DFT results

Q: What does rVV10 give for CuAl2-type iron digermanide (remark: doubtful: the average over energy may be far from the value at the Fermi level itself, and can even change the other way)?
A: The DOS near E_F (about ±0.2 eV) is 0.483 states/eV per atom.

Task: estimate the r²SCAN result for pyrite-type plumbic oxide (-1% biaxial strain in the (001) plane).
Answer: atomic volume 12.8 Å^3/atom
Experimentally, unstrained PbO2 (P42/mnm) has a volume of 13.88 Å³/atom (diffraction).

Task: estimate the r²SCAN result for orthorhombic Rh3Au in Cmmm.
Answer: atomic volume 14.7 Å^3/atom

Task: estimate the HSE06+D3 result for monoclinic C4H4N8 in P21/c (at 1 GPa).
Answer: atomic volume 9.8 Å^3/atom
When C4H4N8 (P21/c) at ambient pressure is measured, the volume is 10.52 Å³/atom (293 K, diffraction).

Task: estimate the BEEF-vdW result for Pd8SbP2 in C2/m (-1.5% biaxial strain in the (100) plane).
Answer: DOS near E_F (about ±0.4 eV) 0.378 states/eV per atom

Q: What does MACE-MPA-0 (machine-learned potential) give for orthorhombic Ba2ZnAl in Imm2?
A: The bulk modulus B is 25 GPa.

Task: estimate the HSE06 result for trigonal PbHg2S3 in P3m1.
Answer: formation enthalpy -0.24 eV/atom

Task: estimate the r²SCAN result for orthorhombic Ti5TaRu6 in Cmmm (-3% biaxial strain in the (100) plane, other dimensions held).
Answer: DOS near E_F (about ±0.4 eV) 0.372 states/eV per atom, E(ε) − E(0) 51.75 meV atom⁻¹ and average in-plane stress (σ_xx + σ_yy)/2 (tensile > 0) -19.46 GPa

Task: estimate the r2SCAN+D3(BJ) result for orthorhombic C2HgN2S2 in Cmce.
Answer: atomic volume 19.0 Å^3/atom
Measurements on C2HgN2S2 (C2/m) find a volume of 20.12 Å³/atom (diffraction).

Task: estimate the HSE06 result for Pt2Cu3Al5 in P4/mmm (+3.6% uniaxial strain along [110], other dimensions held).
Answer: calculated band gap 0.00 eV

Task: estimate the r2SCAN+rVV10 result for VSn2TaO8 in Immm.
Answer: formation enthalpy -2.43 eV/atom

Task: estimate the PET-MAD-S 1.6 (machine-learned potential) result for orthorhombic ZrRh in Cmmm.
Answer: formation enthalpy -0.82 eV/atom

Task: estimate the N12 result for Bi2O2S in Pnnm.
Answer: atomic volume 17.4 Å^3/atom

Task: estimate the SevenNet-l3i5 (machine-learned potential) result for rhombohedral Be2HgZn2Se5 in R3m.
Answer: wavenumber of the lowest-lying optical phonon at the Brillouin zone centre (negative if imaginary) 25.28 cm⁻¹

Task: estimate the r2SCAN+D3(BJ) result for orthorhombic TaNb2MoS8 in Pmm2 (+0.5% uniaxial strain along [100]).
Answer: first-shell S bond distance (max.) 2.476 Å and average Poisson strain -0.112 %

Q: What does HSE06 give for tetragonal MgSc2Zr in P4/mmm (remark: doubtful: it includes the strain energy of another functional's geometry)?
A: The formation enthalpy is -0.06 eV/atom.